First-principles data

| Crystal | Symmetry | System | Theory | Remark | Result | experiment |
|---|---|---|---|---|---|---|
| Sr2Ir3AgGa4 | P-4m2 | neutral Ir vacancy (4-fold site), 30-atom cell | PBEsol | - | density of states within about 0.4 eV of the Fermi energy 0.514 states/eV per atom | - |
| CaFePN | P4/nmm | (100) surface, 3.6 Å film | r2SCAN+SOC | doubtful | work function 3.47 eV | - |
| Ba2SrCaP2O | Immm, #71 | - | optB88-vdW | - | ΘD (elastic) 310.3 K | - |
| TaSe2 | R-3m, #166 | - | LDA | - | density of states within about 0.2 eV of the Fermi energy 0.562 states/eV per atom; average Fermi velocity 4.820 10⁵ m/s | - |
| Li2CdSiS4 | I-4, #82 | (100) facet, film thickness 14.0 Å | HISS | - | theoretical electronic band gap 4.26 eV | bulk Li2CdSiS4 (orthorhombic, Pmn21): band gap = 3.76 eV |
| RhAuCu2 | P4/mmm | (110) surface, 5.8 Å film | rVV10 | - | density of states within about 0.2 eV of the Fermi energy 1.218 states/eV per atom | - |
| Pb3Sn2SeTe4 | Imm2, #44 | - | MACE-MPA-0 (machine-learned potential) | - | atomic volume 33.4 Å3/atom | - |
| SrMgBiI | R-3m, #166 | 2D form, 2 ML | LDA | - | ionization potential (IP) 5.14 eV | - |
| α-UO3 | P-3m1 | (10-10) surface, 13.0 Å film | N12-SX | - | ionization potential (IP) 8.39 eV | - |
| Mg2ZrIr3 | Cmmm | (010) surface, 6.7 Å film | LDA | doubtful | density of states within about 0.2 eV of the Fermi energy 0.752 states/eV per atom | - |
| Mg2In4Ga | P1, #1 | tin replacing indium (SnIn) (site 8 of 8), 1 of 16 replaced | PBEsol | - | density of states within about 0.4 eV of the Fermi energy 0.405 states/eV per atom | - |
| MgLa2Ga2 | P4/mbm, #127 | lithium replacing gallium (LiGa), 1 of 12 replaced | r²SCAN | - | density of states within about 0.4 eV of the Fermi energy 0.946 states/eV per atom | - |
| L12 Pt3In | Pm-3m, #221 | - | PET-MAD-S 1.6 (machine-learned potential) | - | atomic volume 16.2 Å3/atom | volume = 15.86 Å³/atom (diffraction) |
| MnRu2As | Fm-3m, #225 | neutral ruthenium antisite on the manganese site (RuMn), 32-atom supercell, referenced to the pure elements | PBEsol | - | energy of formation 1.60 eV | - |
| CuMgP2O7 | C2/c | - | MACE-MPA-0 (machine-learned potential) | - | atomic volume 11.2 Å3/atom | - |
| Mg2Si | Fm-3m | Ge substituting for Mg, 1 in 16 | HSE06 | - | theoretical energy gap between occupied and unoccupied states 0.000 eV | - |
| PdNiIn3 | P-3m1 | (11-20) surface, 8.9 Å film | LDA | - | density of states within about 0.2 eV of the Fermi energy 0.423 states/eV per atom | - |
| Hf2ZrTaSi2 | Fmm2 | (110) surface, 6.7 Å film | PBEsol | - | work function 3.58 eV | - |
| La2PTe | R3m | (11-20) surface, 8.5 Å film | r²SCAN | - | surface formation energy 0.97 J/m² | - |
| Hf2RhAu3 | P4mm, #99 | - | r²SCAN | - | lattice parameter a 3.505 Å; c 8.677 Å | - |
| MgZn2S2Se | Imm2, #44 | (100) facet, film thickness 7.8 Å | rev-vdW-DF2 | - | EA 3.83 eV | - |
| PdIn | Pm-3m, #221 | - | HSE06 | - | density of states within about 0.4 eV of the Fermi energy 0.264 states/eV per atom | - |
| CrPt5 | Cmmm | (010) surface, 17.5 Å film | r²SCAN | - | density of states within about 0.2 eV of the Fermi energy 1.207 states/eV per atom; spin polarization ratio near the Fermi energy 37.36 %; largest single-site spin moment (m_max) 3.112 μB | - |
| MnPd5As | P4/mmm, #123 | silicon replacing arsenic (SiAs), 1 of 4 replaced | HSE06 | - | density of states within about 0.4 eV of the Fermi energy 0.242 states/eV per atom; spin polarization ratio near the Fermi energy 17.80 %; total spin magnetic moment of the cell 18.62 μB; largest single-site spin moment (m_max) 4.529 μB | - |